Calculated properties

According to PBEsol+U, RuVO4 in Cmmm has a cell volume per atom of 10.0 Å³/atom.

According to GFN1-xTB (tight binding), GaP has an arithmetic mean of the Voigt and Reuss shear moduli of 39.55 GPa, a VRH Young's modulus of 99.53 GPa, a relative energy vs. the Pa-3 polymorph of -169.5 meV per atom, a polycrystalline Poisson's ratio ν (Hill average) of 0.258, an empirical-model Hv of 5.972 GPa and a longitudinal sound velocity vl (polycrystalline) of 5.718 km/s. Experimentally, it has a shear modulus of 56.5 GPa, a Young's modulus of 140 GPa, a Poisson's ratio of 0.31 (single crystal), a nanoindentation hardness of 10.9 GPa (load 0.01 N) and a longitudinal speed of sound of 6.33 km/s.

At the r2SCAN level, fluorite MgF2 in Fm-3m shows a cell volume per atom of 9.9 Å³/atom. In experiments on MgF2 (P42/mnm), the volume is 10.73 Å³/atom (diffraction).

At the TPSS level, cubic W in Fm-3m (remark: doubtful: the cell is unstable against strain in DFT) shows an elastic stiffness coefficient c11 of 59.71 GPa, an elastic stiffness coefficient c12 of 424.0 GPa and an elastic stiffness coefficient c44 of -154.9 GPa.

At the LDA (VWN) level, trigonal Ag2AuAl in P3m1 (at 2.5 GPa) shows a near-Fermi-level density of states (DOS, window half-width ≈ 0.2 eV) of 0.199 states/eV per atom and an average vF of 10.65 10⁵ m/s.

According to PET-OMat-S (machine-learned potential), In4AlSb4As in Imm2 has a cell volume per atom of 33.8 Å³/atom.

According to MACE-MPA-0 (machine-learned potential), rhombohedral ZnGeN2 in R-3m has an elastic stiffness coefficient c11 of 341.9 GPa, an elastic stiffness coefficient c12 of 131.9 GPa, an elastic stiffness coefficient c13 of 65.52 GPa, an elastic stiffness coefficient c33 of 352.4 GPa and an elastic stiffness coefficient c44 of -3.72 GPa.

According to PBE, trigonal ordered Sc0.5Al0.5N in P3m1 (-1.5% biaxial strain in the (0001) plane) has a total energy per atom referenced to zero strain of 4.354 meV per atom and an average in-plane stress (tensile positive) of -3.724 GPa.

According to PBE, orthorhombic Ba3Ti2SnO9 in Cmmm (-3% biaxial strain in the (001) plane, other dimensions held) (remark: doubtful) has a hole conductivity effective mass (directional harmonic mean) of 1.122 mₑ and a total energy per atom referenced to zero strain of 32.21 meV per atom.

According to r2SCAN, trigonal CrWSb2 in P-3m1 has a DOS at the Fermi level of 0.653 states/eV per atom, an average vF of 3.351 10⁵ m/s, a spin polarisation of the electronic states near the Fermi level of 29.96 % and a highest spin magnetic moment among all atomic sites of 3.394 μB.

At the PBE+D3(BJ) level, orthorhombic Ir3Ni2Ge2Si3 in Cmmm (on the lattice of Co3Ni2Ge2Si3) shows an average nearest-neighbor distance ⟨dNN⟩ of 2.360 Å and a first-shell ⟨d⟩ at the Ir site of 2.567 Å.

At the PBEsol level, ZrW5N6 in C2/m shows a theoretical band gap Eg of 0.00 eV.

At the revTPSS level, a sheet of WMoTe4 (+2.4% biaxial strain in its plane) shows a hole conductivity effective mass (directional harmonic mean) of 0.486 mₑ.

At the PBE0 level, tetragonal AuBiZr2O6 in P4/mmm (at 6 GPa) shows a theoretical band gap Eg of 1.52 eV.

According to PBEsol, Al5In3P2N2Sb4 in Cm has a theoretical band gap Eg of 0.00 eV.

At the LDA level, defect chalcopyrite HgAl2Te4 (at 2 GPa) shows a CBM effective mass of 0.24 mₑ.

According to PBEsol, Al2InGa3As6 in P31m (+1.6% biaxial strain in the (0001) plane, other dimensions held) (remark: doubtful: the gap is so narrow that the bands may be inverted) has a CBM effective mass of 0.03 mₑ.

At the PBE level, a free-standing 2D crystal of BiSb3Se3Te3 (+2.4% biaxial strain in its plane) (remark: doubtful) shows an EA of 4.65 eV.

According to HSE06+D3(BJ), a free-standing 2D crystal of WSTe has a theoretical band gap Eg of 1.83 eV.

At the PET-OMat-S+D3(BJ) (machine-learned potential) level, rhombohedral CdCl2 in R-3m shows a cell volume per atom of 25.2 Å³/atom. Experimentally, it has a volume of 24.94 Å³/atom (diffraction).

At the revPBE level, cubic NiS in Fm-3m (+1% biaxial strain in the (001) plane) shows a DOS at the Fermi level of 0.751 states/eV per atom, an average vF of 6.238 10⁵ m/s, a total energy per atom referenced to zero strain of 2.111 meV per atom and an average in-plane stress (tensile positive) of 2.313 GPa.

At the PET-OMAD-S (machine-learned potential) level, W4Mo in R-3m (+1% biaxial strain in the (0001) plane) shows a total energy per atom referenced to zero strain of 4.382 meV per atom and an average in-plane stress (tensile positive) of 4.458 GPa.

At the HSE06 level, orthorhombic HfZr2TiS8 in Pmm2 shows a net magnetization of 0.01 μB/atom.

According to LDA, Cu has a near-Fermi-level density of states (DOS, window half-width ≈ 0.2 eV) of 0.289 states/eV per atom and an average vF of 11.09 10⁵ m/s.

At the PET-OMat-S (machine-learned potential) level, orthorhombic Fe2PtPd in Pmmm shows an arithmetic mean of the Voigt and Reuss shear moduli of 83.38 GPa, a VRH Young's modulus of 213.4 GPa, a polycrystalline Poisson's ratio ν (Hill average) of 0.280, a longitudinal sound velocity vl (polycrystalline) of 4.699 km/s, a transverse acoustic velocity vT in polycrystalline form of 2.599 km/s and a Debye temperature from elastic constants of 358.6 K.

At the PBE level, ZrO2 in P42/nmc (remark: doubtful: it includes the strain energy of another functional's geometry) shows an energy relative to the fluorite phase of -31.99 meV per atom.

According to RPBE, hexagonal ZnS has a formation enthalpy of -0.78 eV per atom. In the lab, ZnS (sphalerite, F-43m) shows a formation enthalpy of -205.98 kJ/mol, or -1.0674 eV/atom (298.15 K).

At the PET-OMat-S (machine-learned potential) level, CoNi3Ge2Si2 in Pm shows a cell volume per atom of 12.8 Å³/atom.

At the PET-OMAD-S (machine-learned potential) level, a free-standing 2D crystal of GeTe shows a lowest q = 0 optical phonon frequency ν_opt (minus sign if imaginary) of 32.16 cm⁻¹.

At the LDA level, tetragonal TaSbSe5 in I4mm shows a near-Fermi-level density of states (DOS, window half-width ≈ 0.2 eV) of 0.435 states/eV per atom.

According to PET-MAD-S 1.6+D3(BJ) (machine-learned potential), ZnO in F-43m (-0.8% uniaxial strain along [111]) (remark: without LO-TO splitting) has a highest phonon wavenumber at q = 0 (without LO–TO splitting) of 400 cm⁻¹. As measured, unstrained ZnO (P63mc) has a highest zone-centre phonon of 551.7 cm⁻¹ (single crystal, 10 K, inelastic neutron scattering).

According to PBEsol, Li2BiNbO6 in R-3 (on the lattice of Li2TaNbO6) has an average nearest-neighbor distance ⟨dNN⟩ of 1.914 Å and an average Bi-site bond length (6 nearest neighbors) of 2.073 Å.